At the r²SCAN level, SrSi₄O₉ (Pbcm, No. 57) shows a volume per atom of 14.0 Å³/atom.
Experimentally, CaPtO3 (Cmcm) has a volume of 11.40 Å³/atom (diffraction). According to r²SCAN, CaPtO₃ (R3̄, No. 148) has a volume per atom of 12.7 Å³/atom.
Experiment gives Mg2GeO4 (Fd-3m) a volume of 10.01 Å³/atom (diffraction). According to r²SCAN+rVV10, magnesium orthogermanate (Pnma, No. 62) has a volume per atom of 10.8 Å³/atom.
At the r²SCAN level, Ta₂Nb₂InC₂ (P3̄m1, No. 164) (without spin polarization) shows a volume per atom of 14.9 Å³/atom.
According to r²SCAN+rVV10, BaSrZnTeO₆ (P4₂/nnm, No. 134) has a volume per atom of 12.9 Å³/atom.
According to r²SCAN, Zn2PtO4 (P1) has a volume per atom of 11.2 Å³/atom.
Experiment gives Cu2Sc2O5 (Pna21) a volume of 11.26 Å³/atom (diffraction). According to HSE, Cu2Sc2O5 (Pna21) has a volume per atom of 11.2 Å³/atom.
According to r²SCAN, ScMnCo (Cmcm, No. 63) has a volume per atom of 15.2 Å³/atom.
At the r²SCAN level, Sc9Mg3B12F2 (P31m) shows a volume per atom of 12.9 Å³/atom.
At the r²SCAN level, ZrSn (Cmcm, No. 63) shows a volume per atom of 23.1 Å³/atom.
Experimentally, KPO3 (Pnma) has a volume of 17.11 Å³/atom (diffraction). At the r²SCAN level, potassium metaphosphate (P2₁3, No. 198) shows a volume per atom of 17.3 Å³/atom.
At the r²SCAN+rVV10 level, NaTlS₃ (P1̄, No. 2) shows a volume per atom of 24.2 Å³/atom.
At the r²SCAN+U level, NiVO₄ (Cmcm, No. 63) shows a volume per atom of 11.2 Å³/atom.
According to r²SCAN+rVV10, BeS2O7 (P-421m) has a volume per atom of 11.6 Å³/atom.
Measurements on Ta2B (I4/mcm) find a volume of 13.56 Å³/atom (diffraction). At the r²SCAN level, ditantalum boride (I4/mcm, No. 140) shows a volume per atom of 13.6 Å³/atom.
At the r²SCAN+rVV10 level, zinc tin nitride (P31m, No. 157) shows a volume per atom of 13.4 Å³/atom.
At the HSE level, Sc12Ga3SbO24 (R3) shows a volume per atom of 11.7 Å³/atom.
When Sb2O3 (Fd-3m) is measured, the volume is 17.17 Å³/atom (diffraction). At the r²SCAN level, Sb2O3 (Pnma) shows a volume per atom of 18.5 Å³/atom.
According to r²SCAN, TiTaW2C4 (P-3m1) has a volume per atom of 10.4 Å³/atom.
According to r²SCAN, K₂Zn₃H₈ (P2₁/c, No. 14) has a volume per atom of 15.2 Å³/atom.
According to r²SCAN, ScAlHf2N2 (P63/mmc) has a volume per atom of 14.2 Å³/atom.
According to r²SCAN, Cr₄C₃N (Fmm2, No. 42) has a volume per atom of 8.1 Å³/atom.
Measurements on MgAl2O4 (Fd-3m) find a volume of 9.87 Å³/atom (diffraction). At the r²SCAN level, normal spinel magnesium aluminium oxide shows a volume per atom of 9.4 Å³/atom.
According to HSE, CdZn₂Ga₄Ge₃N₁₀ (P2₁, No. 4) has a volume per atom of 11.7 Å³/atom.
At the r²SCAN level, BaCu₃ (R3m, No. 160) shows a volume per atom of 23.0 Å³/atom.
At the r²SCAN+rVV10 level, Ba2HfTe4 (Pbam) shows a volume per atom of 37.6 Å³/atom.
According to r²SCAN, nickel digermanide (Fm3̄m, No. 225) has a volume per atom of 15.3 Å³/atom.
According to r²SCAN, CaIr2Sn (Cmcm) has a volume per atom of 19.8 Å³/atom.
According to r²SCAN, Ta5Ge3 (I4/mcm) has a volume per atom of 16.5 Å³/atom.
At the r²SCAN level, GdZn15GaGe15As24P8 (P1) shows a volume per atom of 22.1 Å³/atom.
At the r²SCAN level, MgRuS₂ (P3̄m1, No. 164) shows a volume per atom of 16.1 Å³/atom.
According to r²SCAN+rVV10, Na3C7H2 (P321) has a volume per atom of 10.6 Å³/atom.